Task: estimate the PET-OMAD-S (machine-learned potential) result for CuIn2 in Amm2 (under an applied pressure of 1 GPa).
Answer: volume 21.0 Å³/atom

In experiments on Br6K2Se (Fm-3m) at ambient pressure, the volume is 30.91 Å³/atom (diffraction).
Task: estimate the DFT-LDA result for Br6K2Se in Fm-3m (under an applied pressure of 2 GPa).
Answer: volume 26.6 Å³/atom